DFT results

* Nb4W2CoNi (space group R-3m), +1% (0001) biaxial strain: r2SCAN meta-GGA a 4.518 Å, c-axis length 21.74 Å, mass per unit volume 11.11 g/cm³, mean nearest-neighbour distance 2.714 Å, distance from nickel to the closest atom in its first coordination shell 2.737 Å, maximum first-shell bond length around nickel 2.765 Å
* 1:2 ordered perovskite barium cobalt niobate: r2SCAN meta-GGA a 5.765 Å, c-axis length 7.081 Å, mass per unit volume 6.523 g/cm³, mean nearest-neighbour distance 2.164 Å; vs expt.: a = 5.771, c = 7.081 Å (0.244 K, neutron powder diffraction)
* Ag2CuAl4 (space group R3m), -3% (0001) biaxial strain: r2SCAN meta-GGA a 2.804 Å, c-axis length 46.29 Å, mass per unit volume 6.122 g/cm³, mean nearest-neighbour distance 2.699 Å, distance from silver to the closest atom in its first coordination shell 2.800 Å, maximum first-shell bond length around silver 2.812 Å
* TiCuAgF8 (space group P3m1), external pressure of 16 GPa: r2SCAN meta-GGA a 6.075 Å, c-axis length 3.905 Å, mass per unit volume 4.940 g/cm³, mean nearest-neighbour distance 1.873 Å, distance from fluorine to the closest atom in its first coordination shell 1.828 Å, maximum first-shell bond length around fluorine 1.955 Å
* Y2Ni2O7 (space group Fd-3m): HSE06 hybrid DFT a 9.763 Å, mass per unit volume 5.814 g/cm³, mean nearest-neighbour distance 1.947 Å
* CaLaPd2As2 (space group P-3m1): DFT (PBEsol) a 4.277 Å, c-axis length 8.052 Å, mass per unit volume 7.051 g/cm³, mean nearest-neighbour distance 2.699 Å
* Y2ZnPtO6 (space group C2/m): HSE06 hybrid DFT a 9.726 Å, length of lattice vector b 5.405 Å, c-axis length 5.415 Å, mass per unit volume 7.476 g/cm³, mean nearest-neighbour distance 2.047 Å, β angle of the conventional unit cell 123.5 °
* C6H4F8N2O6 (space group P-1), external pressure of 1 GPa: HSE06+D3 a 4.885 Å, length of lattice vector b 6.208 Å, c-axis length 8.810 Å, mass per unit volume 2.234 g/cm³, mean nearest-neighbour distance 1.259 Å, distance from hydrogen to the closest atom in its first coordination shell 1.088 Å
* InAl5SbAs5 (space group P3m1), external pressure of 4 GPa: HSE06 hybrid DFT a 4.038 Å, c-axis length 19.97 Å, mass per unit volume 4.393 g/cm³, mean nearest-neighbour distance 2.445 Å, distance from aluminum to the closest atom in its first coordination shell 2.414 Å, maximum first-shell bond length around aluminum 2.548 Å
* Hg3Zn5S6Te2 (space group P3m1), uniaxially strained by +1% along [0001]: r2SCAN meta-GGA a 4.065 Å, c-axis length 27.06 Å, mass per unit volume 5.902 g/cm³, mean nearest-neighbour distance 2.426 Å, distance from sulfur to the closest atom in its first coordination shell 2.307 Å, maximum first-shell bond length around sulfur 2.562 Å
* ordered Cd0.5Zn0.5Te (space group Pna2_1), uniaxially strained by -3.6% along [001]: r2SCAN meta-GGA a 7.796 Å, length of lattice vector b 9.043 Å, c-axis length 7.080 Å, mass per unit volume 5.763 g/cm³, mean nearest-neighbour distance 2.673 Å, distance from cadmium to the closest atom in its first coordination shell 2.810 Å
* Li2AgAsSeS3 (space group Cm): DFT (PBEsol) a 8.006 Å, length of lattice vector b 7.908 Å, c-axis length 6.665 Å, mass per unit volume 3.637 g/cm³, mean nearest-neighbour distance 2.305 Å, β angle of the conventional unit cell 126.4 °
* PtCu (space group Pmmn): r2SCAN meta-GGA a 2.751 Å, length of lattice vector b 4.553 Å, c-axis length 4.406 Å, mass per unit volume 15.57 g/cm³, mean nearest-neighbour distance 2.590 Å, d_min(Pt–any atom) 2.590 Å; vs expt.: PtCu (hongshiite, R-3m): density = 15.63 g/cm³
* MoGa2 (space group P6_222): r2SCAN meta-GGA a 5.303 Å, c-axis length 13.21 Å, mass per unit volume 7.289 g/cm³, mean nearest-neighbour distance 2.656 Å, distance from gallium to the closest atom in its first coordination shell 2.645 Å, maximum first-shell bond length around gallium 3.129 Å
* CdSn2S3 (space group I4/mmm), I4/mmm order: r2SCAN+rVV10 a 4.051 Å, c-axis length 16.98 Å, mass per unit volume 5.316 g/cm³, mean nearest-neighbour distance 2.662 Å
* Ba2LaSbO6 (space group R-3), -0.5% biaxial strain in the (0001) plane: DFT (PBEsol) a 6.084 Å, c-axis length 14.81 Å, mass per unit volume 6.626 g/cm³, mean nearest-neighbour distance 2.181 Å, distance from oxygen to the closest atom in its first coordination shell 2.005 Å, maximum first-shell bond length around oxygen 2.005 Å
* Cd2Zn3S2Te3 (space group R3m), -1% biaxial strain in the (0001) plane: HSE06 hybrid DFT a 4.220 Å, c-axis length 52.85 Å, mass per unit volume 5.304 g/cm³, mean nearest-neighbour distance 2.551 Å, distance from tellurium to the closest atom in its first coordination shell 2.620 Å, maximum first-shell bond length around tellurium 2.800 Å
* HfCuSi (space group Pnma): r2SCAN meta-GGA a 6.414 Å, length of lattice vector b 3.874 Å, c-axis length 7.218 Å, mass per unit volume 10.01 g/cm³, mean nearest-neighbour distance 2.477 Å
* Be2CuScTe4 (space group Fmm2): HSE06 hybrid DFT (remark: doubtful: a label or description may not fit the structure that was computed) a 8.206 Å, length of lattice vector b 8.207 Å
* AuAsSe (space group P2_1/m), external pressure of 6 GPa: r2SCAN meta-GGA a 3.877 Å, length of lattice vector b 3.703 Å, c-axis length 8.066 Å, mass per unit volume 10.07 g/cm³, mean nearest-neighbour distance 2.549 Å, volume strain εV -7.465 %
* Pb3Sn2CdTe6 (space group C2/m), external pressure of 1 GPa: HSE06 hybrid DFT a 19.56 Å, length of lattice vector b 4.486 Å, c-axis length 8.975 Å, mass per unit volume 7.542 g/cm³, mean nearest-neighbour distance 3.121 Å, distance from cadmium to the closest atom in its first coordination shell 3.049 Å
* FrRbNaSb (space group P-3m1): HSE06 hybrid DFT a 5.738 Å, c-axis length 12.86 Å, mass per unit volume 4.106 g/cm³, mean nearest-neighbour distance 3.592 Å
* V3Se4 (space group P-1): DFT (PBEsol) a 3.321 Å, length of lattice vector b 6.068 Å, c-axis length 6.755 Å, mass per unit volume 6.534 g/cm³, mean nearest-neighbour distance 2.454 Å, distance from vanadium to the closest atom in its first coordination shell 2.411 Å
* AuTaBr6 (space group R-3), at 8 GPa: HSE06 hybrid DFT a 6.237 Å, c-axis length 17.18 Å, mass per unit volume 7.380 g/cm³, mean nearest-neighbour distance 2.501 Å, distance from tantalum to the closest atom in its first coordination shell 2.472 Å, maximum first-shell bond length around tantalum 2.472 Å